DFT results

- 1T-PdTe2, at 2 GPa: SevenNet-0 (machine-learned potential) volume 24.7 Å³ per atom [experiment: PdTe2 (P-3m1) at ambient pressure: volume = 23.90 Å³/atom (113 K, diffraction)]
- ScNi (Pm-3m, No. 221), at 8 GPa: PBEsol elastic constant C44 61.96 GPa, Poisson's ratio (Hill average) 0.331, longitudinal speed of sound in a polycrystal 6.153 km/s, transverse speed of sound in a polycrystal 3.090 km/s, elastic Debye temperature 424.4 K
- GeSiO4 (I-4, No. 82): r2SCAN (remark: doubtful) hole mass (harmonic mean over directions) 4.984 m_e
- stishovite (SiO2) (P42/mnm), at 4 GPa: PBE hole mass (harmonic mean over directions) 1.265 m_e
- Mg3CdTe4 (Cm, No. 8): PBEsol mean electron effective mass 0.15 electron masses
- AuAg2Pd (P-6m2, No. 187): PBEsol elastic constant C44 36.18 GPa, Drude plasma energy (mean over directions) 7.181 eV, Drude plasma energy (in the basal plane) 7.500 eV, Drude plasma energy (along c) 6.495 eV, resistivity times mean free path, ρλ (mean over directions) 9.626 10⁻¹⁶ Ω m², resistivity times mean free path, ρλ (in the basal plane) 8.493 10⁻¹⁶ Ω m²
- cubic Sr2Si: PBEsol on HSE06 bands + SOC electron mobility at 300 K (mean over directions) 57.39 cm²/(V s), hole mobility at 300 K (mean over directions) 17.29 cm²/(V s)
- In2AlP2Sb (P3m1, No. 156): PBEsol elastic constant C44 23.03 GPa, Poisson's ratio (Hill average) 0.303, Vickers hardness (empirical estimate) 4.052 GPa, longitudinal speed of sound in a polycrystal 4.534 km/s, transverse speed of sound in a polycrystal 2.410 km/s, elastic Debye temperature 269.4 K
- AlB2-type ZrB2 (P6/mmm): PBEsol density of states within about 0.4 eV of the Fermi level 0.093 states/eV per atom, shear modulus (Hill average) 240.6 GPa, Young's modulus (Hill average) 546.7 GPa, elastic constant C11 584.6 GPa, elastic constant C12 59.01 GPa, elastic constant C13 130.5 GPa [experiment: shear modulus = 221.2 GPa, Young's modulus = 489 GPa, C11 = 568 GPa (hexagonal), C12 = 57 GPa (hexagonal), C13 = 120.5 GPa (single crystal, 300 K)]
- ScAl2GaN4 (R-3m, No. 166): PBEsol static dielectric constant 32.9
- β-HgS (F-43m, No. 216): PBEsol lattice constant a 5.889 Å, density 7.566 g/cm³, mean distance to the nearest neighbour 2.550 Å, mean distance from Hg to its 4 nearest neighbours 2.550 Å [experiment: a = 5.852 Å (β), density = 7.7 g/cm³ (metacinnabar (α', cubic))]
- InAlN2 (R3m, No. 160), +1.5% biaxial strain parallel to (0001): PBEsol strain normal to the (0001) plane -0.763 %
- rocksalt InSb (Fm-3m, No. 225): PBE formation energy 0.02 eV per atom [experiment: InSb (F-43m): formation enthalpy = -7.44 kcal/mol (298 K)]
- zincblende CdSe (F-43m, No. 216), +0.8% biaxial strain parallel to (001): vdW-DF-cx volume 28.7 Å³ per atom [experiment: unstrained CdSe (P63mc): volume = 28.05 Å³/atom (diffraction)]
- Mo3TiN4 (Pm-3m, No. 221): r2SCAN bulk modulus 336 GPa
- Mg3P2 (P-3m1, No. 164): GW (G0W0@PBE) computed smallest direct gap 2.537 eV [experiment: Mg3P2 (Ia-3): band gap = 1.6 eV (approximate value)]